DFT results

| crystal | space group | system | theory | remark | result | experiment |
|---|---|---|---|---|---|---|
| ordered Ge₀.₇₅Si₀.₂₅ | C2/m | -3% (001) biaxial strain | GFN1-xTB (tight binding) | without LO-TO splitting | ω_max(Γ) 461 cm-1 | - |
| ordered Si₀.₅Ge₀.₅ | P6₃/mmc | - | GFN1-xTB (tight binding) | - | volume 19 Å3/atom | - |
| SnTe | F-43m | - | AM05 | doubtful: it includes the strain energy of another functional's geometry | energy relative to the rock-salt phase 298.1 meV per atom | - |
| In₂CuO₄ | I4/mmm | fixed Y₂CuO₄ cell | DFT (PBEsol) | - | density of states N(E) averaged over approximately E_F ± 0.2 eV 0.111 states/eV per atom | - |
| Pb6SSe2Te3 | C2/m | - | rev-vdW-DF2 | doubtful: it includes the strain energy of another functional's geometry | heat of formation -0.5 eV per atom | - |
| ZrGeSi₂O₈ | I-4 | - | DFT (PBEsol) | doubtful | hole effective mass m_h* harmonically averaged over directions 1.285 m_e | - |
| W₂MoReS₈ | P3m1 | -2.4% (0001) biaxial strain | GFN1-xTB (tight binding) | doubtful: it relaxed to a cell whose proportions differ from the given one's by over 8% | volume 17 Å3/atom | - |
| Ta₂W₂C₃N | Fmm2 | - | MACE-MPA-0 (machine-learned potential) | - | heat of formation -0.3 eV per atom | - |
| Ti₂CS₂ | I4/mmm | - | DFT (r2SCAN) | doubtful | density of states N(E) averaged over approximately E_F ± 0.2 eV 0.193 states/eV per atom | - |
| Cs₆OBr₄ | R-3c | - | DFT (PBEsol) | - | volume 42 Å3/atom | - |
| Bi2RuAlO6 | P4/mmm | at 8 GPa | hybrid DFT (HSE06) | - | calculated band gap 0.0 eV | - |
| VSnSe4 | P2/m | - | PBE+D3(BJ) | - | density of states N(E) averaged over approximately E_F ± 0.4 eV 0.545 states/eV per atom; maximum atom-resolved spin moment 0.968 μB | - |
| AlBN2 | R3m | - | DFT (PBEsol) | - | lattice parameter along the a axis 2.847 angstrom; unit-cell parameter c 14.02 angstrom; crystal density 3.332 g/cc; average nearest-neighbor distance ⟨d_NN⟩ 1.642 angstrom | - |
| erniggliite (Tl₂As₂SnS₆) | - | +2.4% (0001) biaxial strain | DFT-LDA | - | effective mass of electrons 0.49 m_e | - |
| CdI2-type SiS2 | P-3m1 | - | HSE06@PBE | - | calculated band gap 2.2 eV | - |
| Nb₃W₃Co₆Ag | Cm | - | PET-OMat-S (machine-learned potential) | - | volume 14 Å3/atom | - |
| InAlO3 | Pm-3m | - | WC | - | density of states N(E) averaged over approximately E_F ± 0.2 eV 0.281 states/eV per atom | - |
| C15 TaCr₂ | - | - | DFT-LDA | - | density of states N(E) averaged over approximately E_F ± 0.2 eV 1.014 states/eV per atom | - |
| Hf2TiVO8 | P2 | +1.2% uniaxial strain along [010] | MACE-MPA-0 (machine-learned potential) | - | volume 13 Å3/atom | - |
| Mg₂TaSb₃O₁₂ | Cmm2 | - | DFT (PBEsol) | - | effective mass of electrons 0.40 m_e | - |
| Cs2LiLaCl6 | P4/mmm | P4/mmm order with 33% unlike pairs | DFT (PBE) | - | ΔE vs. Fm-3m order 64.25 meV per atom | - |
| cubic WO₃ | - | +0.75% (110) biaxial strain | rVV10 | - | volume 14 Å3/atom | unstrained WO3 (P21/c): volume 13.22 Å³/atom (diffraction) |
| ordered ScIn₀.₅Al₀.₅O₃ | R3 | - | DFT (PBEsol) | - | heat of formation -3.0 eV per atom | - |
| Ti₂WAl₉ | P4/mmm | -1.6% uniaxial deformation along [001] | DFT (PBEsol) | - | lattice parameter along the a axis 3.982 angstrom; unit-cell parameter c 11.51 angstrom; crystal density 4.755 g/cc; average nearest-neighbor distance ⟨d_NN⟩ 2.744 angstrom; shortest Al nearest-neighbour distance 2.718 angstrom; maximum distance from Al to its first-shell neighbors 2.816 angstrom | - |
| NdFeSi | P4/nmm | -3% (001) biaxial strain | MACE-MPA-0 (machine-learned potential) | - | volume 19 Å3/atom | - |
| Te | Pm-3m | - | vdW-DF-cx | - | calculated band gap 0.0 eV | Te (P3121): band gap 0.34 eV (crystalline Te) |
| TiMoAl6 | P4/mmm | - | DFT (PBEsol) | - | density of states N(E) averaged over approximately E_F ± 0.2 eV 0.364 states/eV per atom | - |
| V₂TiMoO₈ | Cmmm | - | SevenNet-0 (machine-learned potential) | - | volume 11 Å3/atom | - |
| SrAl₃Ga | F222 | - | DFT (PBE) | - | lattice parameter along the a axis 6.335 angstrom; lattice constant b 6.358 angstrom; unit-cell parameter c 11.10 angstrom; crystal density 3.541 g/cc; average nearest-neighbor distance ⟨d_NN⟩ 2.803 angstrom | - |
| GaS | - | isolated sheet, fixed GaSe cell | DFT (PBE) | - | average nearest-neighbor distance ⟨d_NN⟩ 2.418 angstrom; out-of-plane distance between the outermost atoms 4.475 angstrom; average S-site bond length (3 nearest neighbors) 2.418 angstrom | - |
| ZrGe₂SiO₈ | C2 | +3% (001) biaxial strain | DFT (PBE) | - | volume 19 Å3/atom | - |
| AuCu₃Sn₄ | C2 | - | DFT (r2SCAN) | - | heat of formation 0.0 eV per atom | - |